Computed values

Formula & Space group & Case & Method & Remark & Result & experiment \\
\hline
ordered Sc$_{0.4}$In$_{0.2}$Al$_{0.4}$N & R$\bar{3}$m & under +3% shear between [11$\bar{2}$0] and [1$\bar{1}$00] & PBE & - & hole effective mass (harmonic mean over directions) 0.725 m₀; energy relative to the unstrained structure 4.214 meV/atom; shearing stress (τ) 4.242 GPa & - \\
Al$_2$BN$_3$ & P3m1 & - & LAK & - & electron effective mass 0.37 m₀ & - \\
AlB$_7$P$_8$ & P$\bar{6}$m2 & at 6 GPa & PBE+D3(BJ) & - & V/N 14 A^3/atom & - \\
WPbO$_5$ & I4mm & - & PBE & - & electron effective mass 0.53 m₀ & - \\
willemite-II silicon nitride & I$\bar{4}$3d & [001] axis strained by +2.4%, remaining dimensions unchanged & PBEsol & doubtful: the k-points may have missed a band edge, or a crossing of bands & electron effective mass 0.68 m₀ & Si3N4 (amorphous): electron mass = 0.5 m_e (film, approximate value) \\
GeS & - & sheet & revPBE & - & hole effective mass (harmonic mean over directions) 0.179 m₀ & - \\
Cd5S2Se2Te & I-4m2 & - & r2SCAN & - & calculated band gap 0.9 eV & - \\
Ga$_2$Fe$_3$Mn$_3$ & Amm2 & under biaxial strain of -3% in the (010) plane & SevenNet-0 (machine-learned potential) & - & V/N 12 A^3/atom & - \\
zinc-blende AlP & F-43m & -0.8% biaxial strain in the (111) plane & PBE & - & unit cell dimension a 5.484 angstrom; D$_{calc}$ 2.334 g cm⁻³; average distance from each atom to its closest neighbor 2.372 angstrom; minimum distance from Al to its nearest neighbors 2.372 angstrom; longest Al–X distance (X = first-shell neighbor) 2.383 angstrom; relative change in the (111) interplanar spacing 0.418 % & unstrained AlP (sphalerite, F-43m): a = 5.451 Å (298 K); unstrained AlP (zincblende, F-43m): density = 2.42 g/cm³ (298 K) \\
Ni$_3$Co$_3$FeMn & P$\bar{4}$m2 & under biaxial strain of +2% in the (001) plane & revTPSS & - & average DOS within approximately ±0.2 eV of the Fermi level 0.942 states/eV per atom; spin polarisation of the electronic states near the Fermi level -39.83 %; largest atomic spin magnetic moment 3.115 μB & - \\
B2NP & Cmm2 & at 3 GPa & PBE+D3(BJ) & without LO-TO splitting & ω$_{max}$(Γ) 1253 cm-1 & - \\
Hf$_2$BiKO$_6$ & Pmm2 & uniaxial [010] strain of +3% & RPBE & doubtful & electron effective mass 1.26 m₀ & - \\
Al2AsSb & P-4m2 & - & PET-OMAD-S+D3(BJ) (machine-learned potential) & - & lowest optical-branch frequency at the BZ center (negative for an imaginary mode) 73.07 cm-1 & - \\
ordered Ba$_{0.5}$Sr$_{0.5}$NbO$_3$ & P4/mmm & - & WC & doubtful & average DOS within approximately ±0.2 eV of the Fermi level 0.253 states/eV per atom & - \\
Ni$_2$KSe$_2$ & I4/mmm & under biaxial strain of +1.6% in the (001) plane & LDA & - & average DOS within approximately ±0.2 eV of the Fermi level 1.040 states/eV per atom & - \\
ZrGeO4 & P4/nbm & - & HSE03 & - & calculated band gap 5.1 eV & - \\
PbCu$_6$Sb & P4/mmm & - & MACE-MPA-0 (machine-learned potential) & - & ΔH$_f$ 0.2 eV per atom & - \\
NiPt$_2$TiSi$_4$ & Pm & - & PBEsol & - & V/N 14 A^3/atom & - \\
PbBr2 & Cmce & -1% biaxial strain in the (001) plane & rev-vdW-DF2 & - & longest Pb–X distance (X = first-shell neighbor) 3.053 angstrom & - \\
Ba$_2$CaWO$_6$ (barium calcium tungstate) & I4/m & - & PBEsol & doubtful & hole effective mass (harmonic mean over directions) 7.439 m₀ & - \\
Na2GeO3 & Cmc21 & +0.75% biaxial strain in the (001) plane & SevenNet-l3i5 (machine-learned potential) & - & energy relative to the unstrained structure 0.563 meV/atom; mean in-plane normal stress in the tension-positive convention 0.821 GPa & - \\
K$_2$GeO$_3$ (potassium metagermanate) & C2/c & - & PBE & - & avg. NN distance at the Ge site (3 neighbors) 1.716 angstrom & - \\
LaYAl2O6 & I-42m & - & PBEsol & - & V/N 10 A^3/atom & - \\
ordered Be$_5$Zn$_{0.5}$Cd$_{0.5}$O$_6$ & P1 & +3% biaxial strain parallel to (010), zero out-of-plane strain & PBE & - & electron effective mass 0.54 m₀ & - \\
Sc$_5$InN$_6$ & R3 & fixed InGa$_5$N$_6$ cell & PBE & - & hole effective mass (harmonic mean over directions) 3.936 m₀ & - \\
HfNb3O8 & Immm & - & r2SCAN & - & V/N 12 A^3/atom & - \\
Ti$_3$SrBa$_2$O$_9$ & P4mm & under biaxial strain of +0.8% in the (001) plane & rigid-ion Morse (force field) & doubtful & energy relative to the unstrained structure 1.090 meV/atom; mean in-plane normal stress in the tension-positive convention 1.720 GPa & - \\
MoP (molybdenum phosphide) & P$\bar{6}$m2 & - & PBE & - & compression modulus 215 GPa & bulk modulus = 213 GPa (WC-type hexagonal, powder, 300 K, high-pressure synchrotron XRD) \\
LiInO2 & I41/amd & +1.2% biaxial strain in the (001) plane & PBEsol & without LO-TO splitting & ω$_{max}$(Γ) 511 cm-1 & - \\
CdZnSSe & P3m1 & - & RPBE & - & calculated minimum direct band gap 0.718 eV & Cd0.5Zn0.5S0.5Se0.5 (wurtzite, P63mc): band gap = 2.45 eV (film, 300 K, optical transmission) \\
SnHfO$_4$ & Cmmm & +1.6% biaxial strain parallel to (100), zero out-of-plane strain & AM05 & - & hole effective mass (harmonic mean over directions) 1.780 m₀; energy relative to the unstrained structure 10.56 meV/atom; mean in-plane normal stress in the tension-positive convention 8.094 GPa & - \\
GaAlSeS & P3m1 & +2.4% biaxial strain in the (0001) plane & PBE+D3(BJ) & without LO-TO splitting & ω$_{max}$(Γ) 461 cm-1 & - \\